Formula  Symmetry  System  Functional  Remark  Result  observed
trigonal Mg2SiO4  P-3m1  uniaxial [1-100] strain of -1.2%  DFT (LDA)  -  calculated direct band gap 4.773 eV  unstrained Mg2SiO4 (forsterite, Pnma): band gap = 8.8 eV
tetragonal Hf2TaIn  P4/mmm  -  PET-OMat-S (machine-learned potential)  -  stiffness matrix element C44 92.16 GPa; ν (Hill average) 0.325  -
orthorhombic ZrNbV2N4  Pmm2  -  DFT (LDA)  -  near-Fermi-level density of states (DOS, window half-width ≈ 0.2 eV) 0.488 states/eV per atom  -
VNb4  R-3m  on the lattice of VMo4  DFT (r2SCAN)  -  mean nearest-neighbour (NN) spacing 2.676 Å; ⟨dNN⟩ (Nb site, 8-fold coordination) 2.702 Å  -
Na3Sr3AsSb2  P-62m  -  DFT-PBEsol  -  directional harmonic mean hole mass ⟨1/mh*⟩⁻¹ 0.215 m₀; Hill shear modulus 24.12 GPa; aggregate Young's modulus Y (VRH) 58.15 GPa; stiffness matrix element C11 59.98 GPa; stiffness matrix element C12 16.39 GPa  -
monoclinic ordered CdS0.75Te0.25  Cm  uniaxial [100] strain of -0.5%  r2SCAN+rVV10  -  volume 27.2 Å^3/atom  -
HfSiO4  I-4m2  -  RPA@r2SCAN  -  enthalpy of formation -3.13 eV/atom  HfSiO4 (I41/amd): formation enthalpy = -2050 kJ/mol (powder, 298 K, drop solution calorimetry)
trigonal GaAl2As3  P3m1  under biaxial strain of +2.4% in the (11-20) plane, other dimensions fixed  hybrid DFT (HSE06)  -  calculated E_gap 1.56 eV  -
tetragonal LuMo5  P4/mmm  uniaxial [100] strain of +1%, laterally clamped  hybrid DFT (HSE06)  -  calculated E_gap 0.00 eV  -
MgZn2S3  Immm  -  hybrid DFT (HSE06)  -  enthalpy of formation -0.96 eV/atom  -
cubic ZrAgZn2  Fm-3m  -  DFT (LDA)  -  volume 15.5 Å^3/atom  -
rhombohedral Al5N2As2Sb  R3m  -  DFT-PBEsol  -  volume 18.1 Å^3/atom  -
trigonal CrCdGaF6  P312  -  TASK  -  electron effective mass 2.82 m₀  -
TaGa  Cmcm  -  DFT-PBEsol  -  near-Fermi-level density of states (DOS, window half-width ≈ 0.2 eV) 0.222 states/eV per atom; mean carrier speed at the Fermi energy 5.238 10⁵ m/s  -
tetragonal Ag2SI4  I4/m  -  DFT-PBEsol  -  static k value 15.3  -
PtCuS2  Pmna  -  DFT (LDA)  -  near-Fermi-level density of states (DOS, window half-width ≈ 0.2 eV) 0.311 states/eV per atom  -
orthorhombic ordered Ga0.25Al0.75Sb  Pmm2  -  SevenNet-l3i5 (machine-learned potential)  -  enthalpy of formation -0.17 eV/atom  -
orthorhombic NiCr  Pmma  -  SevenNet-l3i5 (machine-learned potential)  without LO-TO splitting  highest optical phonon frequency at Γ 341 cm-1  -
Au2P2Se3O  Cm  -  r2SCAN+D3(BJ)  -  enthalpy of formation -0.25 eV/atom  -
tetragonal ordered Mg1.5Zn1.5Y2Mn  I4/mmm  -  hybrid DFT (HSE06)  -  enthalpy of formation -0.13 eV/atom  -
SrMo2SiGeC  P4mm  -  DFT (r2SCAN)  -  volume 16.9 Å^3/atom  -
tetragonal AgCd2GaTe4  I-42m  -  PET-OMat-S (machine-learned potential)  -  volume 34.0 Å^3/atom  -
trigonal ordered Mg1.5Zn0.5SiO4  P-3m1  -  rigid-ion Morse (force field)  -  compression modulus 113 GPa  -
Ta5W4  P-3m1  -  AM05  -  volume 16.7 Å^3/atom  -